Computed values

## Au2 Ba1 Ga2 (No. 129)
HSE06 results
N(E) within ~0.4 eV of EF: 0.469 states/eV per atom

## Pt1 S1 Se1 (No. 156)
SCAN+rVV10 results
atomic volume: 20.0 A^3/atom

## Ge1 Hf2 O8 Sn1 (No. 119)
PBEsol results
atomic volume: 12.3 A^3/atom

## YNi3Ga2 (P6/mmm)
r2SCAN results
length of lattice vector a: 8.859 angstrom
c-axis lattice parameter: 3.884 angstrom
lab value: a = 8.7, c = 4.115 Å (diffraction)

## Al1 Ta2 W1 (No. 123)
optB88-vdW results
calculated energy band gap: 0.00 eV

## AgCuInGaSe4 (I-4), Hg substituting for In, 1 in 4
PET-OMAD-S (machine-learned potential) results
energy of substitution: 0.91 eV

## Sc3CuAl2 (P4/mmm), (101) surface, 9.2 Å film
HISS results
N(E) within ~0.2 eV of EF: 0.439 states/eV per atom

## Al1 Ge4 Pb2 Sn1 Ti8 (No. 12)
LDA+SOC results
remark: doubtful: it includes the strain energy of another functional's geometry
formation energy: -0.28 eV atom⁻¹